| Compound | Space group | Functional | Bulk modulus [GPa] | experiment |
|---|---|---|---|---|
| Zr5Ni4P4 | I4/m | r2SCAN | 176 | - |
| PdPb | P6_3/mmc | r2SCAN | 93 | - |
| BiTiVO6 | P21212 | r2SCAN | 99 | - |
| Al2WCN2 | R3m | r2SCAN | 259 | - |
| Cs4Te2Se3S | Pm | r2SCAN+rVV10 | 17 | - |
| ErCu3FeTi3O12 | R-3 | r2SCAN+U | 227 | - |
| Li2NiGeO4 | P4_122 | r2SCAN | 144 | - |
| Pd8SiS | P-4 | r2SCAN | 163 | - |
| AcIn3 | Pm-3m | PBEsol | 53 | - |
| BiMn2O5 | Pbam | r2SCAN+U | 145 | bulk modulus 138 GPa (synchrotron powder XRD in diamond anvil cell) |
| Ru3Ir | P6_3/mmc | r2SCAN | 353 | - |
| half-Heusler LiCdSb | - | r2SCAN+rVV10 | 44 | - |